DFT results

Task: estimate the SevenNet-l3i5 (machine-learned potential) result for rhombohedral N3 Ta2 W1 (space group R32) (remark: without LO-TO splitting).
Answer: highest phonon wavenumber at q = 0 (without LO–TO splitting) 523 cm^-1

Task: estimate the PET-OMat-S (machine-learned potential) result for hexagonal N2 V1 W1 (space group P6_3/mmc) (remark: without LO-TO splitting).
Answer: highest phonon wavenumber at q = 0 (without LO–TO splitting) 666 cm^-1

In the lab, Na2 O4 W1 (cubic spinel, Fd-3m) shows a highest zone-centre phonon of 930 cm⁻¹ (ceramic, Raman spectroscopy).
Q: What does PBE give for orthorhombic Na2 O4 W1 (space group Cmcm) (remark: doubtful; without LO-TO splitting)?
A: The highest phonon wavenumber at q = 0 (without LO–TO splitting) is 918 cm^-1.

Q: What does PET-OMat-S (machine-learned potential) give for Ca3Hf3Al2C2 (space group P-4m2) (remark: without LO-TO splitting)?
A: The highest phonon wavenumber at q = 0 (without LO–TO splitting) is 581 cm^-1.

Q: What does PET-OMAD-S (machine-learned potential) give for CsCl-type MgAg (-1.5% [110] uniaxial strain) (remark: without LO-TO splitting)?
A: The highest phonon wavenumber at q = 0 (without LO–TO splitting) is 216 cm^-1.

Q: What does PET-OMAD-S (machine-learned potential) give for B2 TiRu (remark: without LO-TO splitting)?
A: The highest phonon wavenumber at q = 0 (without LO–TO splitting) is 215 cm^-1.

When ZnCO3 (R-3c) is measured, the highest zone-centre phonon is 1408 cm⁻¹ (powder, Raman).
Q: What does PBEsol give for calcite-type ZnCO3 (remark: without LO-TO splitting)?
A: The highest phonon wavenumber at q = 0 (without LO–TO splitting) is 1404 cm^-1.

Experiment gives unstrained HfS2 (1T, P-3m1) a highest zone-centre phonon of 340.2 cm⁻¹ (300 K, Raman scattering).
Task: estimate the PBE+D3(BJ) result for 1T-HfS2 (space group P-3m1) (+2% (0001) biaxial strain, out-of-plane dimension fixed) (remark: without LO-TO splitting).
Answer: highest phonon wavenumber at q = 0 (without LO–TO splitting) 321 cm^-1

Task: estimate the PBEsol result for tetragonal Be4 Cd1 Se5 (space group I-4m2) (remark: without LO-TO splitting).
Answer: highest phonon wavenumber at q = 0 (without LO–TO splitting) 579 cm^-1

Q: What does PBE give for monoclinic Cu3 Pt1 Sn4 (space group P2/m) (remark: without LO-TO splitting)?
A: The highest phonon wavenumber at q = 0 (without LO–TO splitting) is 226 cm^-1.

Q: What does PBE give for Al5P2As3 (space group R3m) (-0.5% biaxial strain in the (0001) plane) (remark: without LO-TO splitting)?
A: The highest phonon wavenumber at q = 0 (without LO–TO splitting) is 443 cm^-1.

Task: estimate the GFN1-xTB (tight binding) result for tetragonal Ge1 Si1 Sn2 (space group P-4m2) (remark: without LO-TO splitting).
Answer: highest phonon wavenumber at q = 0 (without LO–TO splitting) 339 cm^-1